- Li₂InSi (P6₃/mmc, no. 194), P = 2 GPa: DFT-r2SCAN calculated bandgap energy 0.00 eV
- CdI2-type silicon disulfide (P3̄m1, no. 164): HSE06@PBE calculated bandgap energy 2.17 eV
- BaPbHf₂O₆ (Pmm2, no. 25): DFT-HSE06 calculated bandgap energy 4.89 eV
- BaPdF₄ (I4/mcm, no. 140): DFT-PBEsol calculated bandgap energy 1.22 eV
- LaBi₂ (Cmmm, no. 65): DFT-PBE calculated bandgap energy 0.00 eV
- Sr2TiSnO6 (Pmm2), at 7.5 GPa: DFT-PBEsol calculated bandgap energy 2.15 eV
- La2Mn2O3Se2 (I4/mmm), no spin: HSEsol calculated bandgap energy 0.00 eV [observed: La2Mn2O3Se2 (I4/mmm): optical gap = 1.38 eV (powder, absorption onset)]
- W₃MoS₃Se₅ (Cm, no. 8): DFT (LDA) calculated bandgap energy 0.69 eV
- ZrSnS₄, 2D sheet: DFT-HSE06 calculated bandgap energy 1.17 eV
- K5Sr2Bi3 (I4/mmm), on the lattice of K5Sr2Sb3: DFT-PBE (remark: doubtful: the gap is so narrow that the bands may be crossed or inverted) calculated bandgap energy 0.13 eV
- ZrSSe (P3m1, no. 156): GW (G₀W₀@PBE) calculated bandgap energy 1.01 eV [observed: ZrSSe (P-3m1): band gap = 1.46 eV (single crystal, n-type, approximate)]
- CoPt₂Ni (Cm, no. 8), uniaxial [100] strain of -1%: DFT-PBEsol calculated bandgap energy 0.00 eV
- In₂AlSb₃ (Imm2, no. 44): DFT-PBEsol calculated bandgap energy 0.20 eV
- ordered CdTe₀.₇₅Se₀.₂₅ (P4̄3m, no. 215), ε_biax = +3% in the (111) plane, all other strains zero: HSE06@PBE calculated bandgap energy 1.15 eV
- Ba2HfZrO6 (Fm-3m): DFT-PBE calculated bandgap energy 3.30 eV
- CdZnSn₂O₆ (R3, no. 146): HSE06@PBE calculated bandgap energy 2.98 eV
- B1 magnesium telluride: PBE+D3 calculated bandgap energy 0.00 eV [observed: MgTe (F-43m): band gap = 3.67 eV (2 K)]
- Ga3AlN2P2 (P3m1): DFT-HSE06 calculated bandgap energy 0.00 eV
- ordered Hf₀.₅Ti₀.₅Si₂ (Amm2, no. 38), biaxially strained by -0.5% in the (010) plane: DFT-PBE calculated bandgap energy 0.00 eV
- Lu₂CoAl₈ (P4/mmm, no. 123), P = 12 GPa: DFT-PBE calculated bandgap energy 0.00 eV
- ZrPtS2Se2 (P3m1): optB88-vdW calculated bandgap energy 0.31 eV
- MgHgSe2 (R3m), +1% biaxial strain in the (10-10) plane: HSE06@PBE calculated bandgap energy 1.09 eV
- WReS4 (P-6m2), at 2 GPa: DFT-PBEsol calculated bandgap energy 0.00 eV
- TiS (P63/mmc), -1.6% uniaxial strain along [0001]: DFT (LDA) calculated bandgap energy 0.00 eV
- CsKPdBr₄ (Pmmm, no. 47): PBE0@PBE calculated bandgap energy 3.43 eV
- Mn3Fe3GaBi (P-6m2), -3% uniaxial strain along [0001], other dimensions held: DFT-PBE calculated bandgap energy 0.00 eV
- RbSr2AsI2 (P-6m2): GW (G₀W₀@LDA) calculated bandgap energy 1.35 eV
- Mn2ZnS3 (C2/m), C2/m order: optB88-vdW (remark: not the ground state) calculated bandgap energy 0.00 eV
- Al₇GaN₄P₄ (Pm, no. 6), +4.5% shear, axes [010] and [001]: DFT-HSE06 (remark: doubtful: the step to a band edge, which was taken from another method's bands, may not hold here) calculated bandgap energy 0.34 eV
- ordered Mg₀.₅Cd₀.₅Se (R3m, no. 160): mBJ calculated bandgap energy 2.50 eV
- InNbS₄ (P6̄m2, no. 187), uniaxial [112̄0] strain of +2%: optB88-vdW calculated bandgap energy 0.00 eV
- CaSnO₂ (P4mm, no. 99): HSE06@PBE calculated bandgap energy 2.26 eV